{"compound": "tetragonal Ba3La2S6", "space_group": "I4/mmm, #139", "method": "PET-OMAD-S (machine-learned potential)", "ΔH_f [eV per atom]": -1.9}
{"compound": "Ni2GeSi", "space_group": "Pmm2", "system": "+1% uniaxial strain along [100]", "method": "PBE+D2", "density of states N(E) averaged over approximately E_F ± 0.2 eV [states/eV per atom]": 0.321, "average Fermi velocity [10⁵ m/s]": 5.805}
{"compound": "cubic double perovskite Sr2AlSbO6", "system": "under 10 GPa pressure", "method": "PBE+D4", "average volume per atom [Å³/atom]": 11}
{"compound": "TiWZn6", "space_group": "P4/mmm", "system": "+2% biaxial strain in the (001) plane", "method": "vdW-DF2", "density of states N(E) averaged over approximately E_F ± 0.2 eV [states/eV per atom]": 0.430, "energy relative to the unstrained structure [meV per atom]": 5.697, "avg. in-plane stress (+ = tension) [GPa]": 2.947}
{"compound": "orthorhombic ordered Sc0.5Al0.5N", "space_group": "Pmc21, #26", "system": "Pm-type order, 67% pairs of dissimilar atoms", "method": "DFT (PBE)", "average volume per atom [Å³/atom]": 12}
{"compound": "trigonal Cd2AsCl", "space_group": "P3m1, #156", "method": "PBEsol+D3(BJ)", "remark": "doubtful: it relaxed to a cell whose proportions differ from the given one's by over 8%", "elastic modulus C44 [GPa]": 6.13, "Poisson's ratio (Hill)": 0.448}
{"compound": "LuCo6Sn6", "space_group": "P6/mmm", "method": "DFT (PBE)", "maximum site-projected spin moment [Bohr magnetons]": 0.000}
{"compound": "triclinic CsCoMo2O8", "space_group": "P-1, #2", "method": "PBE+U", "lattice parameter a [Å]": 5.588, "unit cell dimension b [Å]": 5.627, "unit-cell edge length c [Å]": 8.477}
{"compound": "orthorhombic HfZrTiN3", "space_group": "Imm2, #44", "system": "(001) plane strained biaxially by -1.6%", "method": "DFT-LDA", "density of states N(E) averaged over approximately E_F ± 0.2 eV [states/eV per atom]": 0.379}
{"compound": "trigonal SnZnO2", "space_group": "P3m1, #156", "method": "revPBE", "remark": "without LO-TO splitting", "highest-frequency Γ mode without LO–TO splitting [1/cm]": 466}
{"compound": "hexagonal MnRuAs", "space_group": "P-62m, #189", "system": "(0001) plane strained biaxially by -3%", "method": "SevenNet-l3i5 (machine-learned potential)", "average volume per atom [Å³/atom]": 14, "experiment": "unstrained MnRuAs (P-62m): volume 14.76 Å³/atom (diffraction)"}
{"compound": "CsCl-type LiAg", "method": "AM05", "average volume per atom [Å³/atom]": 15, "experiment": "volume 15.90 Å³/atom (diffraction)"}
{"compound": "RbNiPO4", "space_group": "Pna21", "method": "PBE+U", "ΔH_f [eV per atom]": -2.3}
{"compound": "tetragonal AlZr2NbO8", "space_group": "I-4, #82", "system": "uniaxially strained by -1% along [001]", "method": "DFT (r2SCAN)", "energy relative to the unstrained structure [meV per atom]": 1.101, "uniaxial stress (+ tensile, − compressive) [GPa]": -3.029}
{"compound": "rhombohedral K4CrPtF12", "space_group": "R-3m, #166", "method": "DFT (PBE)", "mass density [g cm⁻³]": 3.487, "mean NN distance [Å]": 2.142, "lattice parameter a [Å]": 5.961, "⟨d_NN⟩ (Cr site, 6-fold coordination) [Å]": 1.844}
{"compound": "W3Re", "space_group": "P2/m", "method": "DFT (PBEsol)", "shortest bond length from W to its first coordination sphere [Å]": 2.701, "longest W bond length in the first coordination shell [Å]": 2.723}
{"compound": "tetragonal Co7PtPd6", "space_group": "P4/mmm, #123", "system": "under 12 GPa pressure", "method": "DFT (PBEsol)", "lattice parameter a [Å]": 2.592, "unit-cell edge length c [Å]": 25.21, "mass density [g cm⁻³]": 12.22, "mean NN distance [Å]": 2.568, "shortest bond length from Co to its first coordination sphere [Å]": 2.564, "longest Co bond length in the first coordination shell [Å]": 2.592}
{"compound": "orthorhombic Ti2NbN3", "space_group": "Immm, #71", "method": "SevenNet-l3i5 (machine-learned potential)", "ΔH_f [eV per atom]": -1.5}
{"compound": "trigonal ordered Hg0.5Zn0.5S0.75Se0.25", "space_group": "P3m1, #156", "method": "DFT-LDA", "bulk modulus B [GPa]": 69}
{"compound": "trigonal BaGaGeH", "space_group": "P3m1, #156", "method": "hybrid DFT (HSE06)", "computed minimum vertical band gap [eV]": 0.843}
{"compound": "Ti2Ru4IrAl3", "space_group": "P4mm", "method": "SevenNet-0 (machine-learned potential)", "bulk modulus B [GPa]": 208}
{"compound": "tetragonal FeYAsS", "space_group": "P4/nmm, #129", "system": "spins antiparallel between neighbouring (110) planes", "method": "DFT (PBE)", "average volume per atom [Å³/atom]": 20}
{"compound": "Mn", "space_group": "Im-3m", "method": "MACE-MPA-0 (machine-learned potential)", "average volume per atom [Å³/atom]": 11, "experiment": "Mn (I-43m): volume 12.20 Å³/atom (diffraction)"}
{"compound": "monoclinic Cd2SO4", "space_group": "P2/c, #13", "method": "DFT (PBE)", "ΔH_f [eV per atom]": -1.2}
{"compound": "fluorite-type LuH2", "system": "+1% biaxial strain in (111), no Poisson relaxation", "method": "DFT (PBEsol)", "remark": "without LO-TO splitting", "highest-frequency Γ mode without LO–TO splitting [1/cm]": 1189, "experiment": "unstrained LuH2 (Fm-3m): highest zone-centre phonon 1200 cm⁻¹ (powder, Raman spectroscopy)"}
{"compound": "tetragonal Fe3CoNi2", "space_group": "P4/mmm, #123", "system": "(001) plane strained biaxially by -1%", "method": "DFT (PBE)", "strain component in the direction normal to (001) [%]": 1.146}
{"compound": "monoclinic ordered Hf0.25Ti0.75O2", "space_group": "Cm, #8", "method": "DFT (PBEsol)", "shortest bond length from Ti to its first coordination sphere [Å]": 1.761, "longest Ti bond length in the first coordination shell [Å]": 2.178}
{"compound": "C2SiN4", "space_group": "Cc", "system": "+2.25% shear strain between [010] and [001]", "method": "HSE06@PBE", "computed minimum vertical band gap [eV]": 3.141}
{"compound": "cubic Fe3O4", "space_group": "F-43m, #216", "method": "HSE03", "net magnetic moment μ [μ_B/atom]": 1.3, "experiment": "Fe3O4 (magnetite): saturation moment per atom 0.586 μB (saturation moment per formula unit, 0 K)"}
{"compound": "monoclinic Si4GeCSn2", "space_group": "Cm, #8", "system": "(001) plane strained biaxially by -0.75%", "method": "TPSS", "density of states N(E) averaged over approximately E_F ± 0.2 eV [states/eV per atom]": 0.121, "energy relative to the unstrained structure [meV per atom]": 1.097, "avg. in-plane stress (+ = tension) [GPa]": -1.103}
{"compound": "tetragonal Fe3Co3Mg2C2", "space_group": "P4mm, #99", "method": "DFT-LDA", "net magnetic moment μ [μ_B/atom]": 0.5}
{"compound": "GaAlPBi", "space_group": "Pmm2", "method": "PET-MAD-S 1.6 (machine-learned potential)", "Hill shear modulus [GPa]": 31.27, "E_VRH [GPa]": 79.35, "Poisson's ratio (Hill)": 0.269, "longitudinal wave speed c_L in a polycrystal [km s⁻¹]": 4.270, "polycrystalline shear wave velocity [km s⁻¹]": 2.400, "elastic Debye temperature θ_D [K]": 269.3}